Computed values

formula & space group & experiment & functional & volume [Å³ per atom] \\
\hline
trigonal TiS₂ & #164 & volume = 19.14 Å³/atom (diffraction) & vdW-DF-C09 & 18.2 \\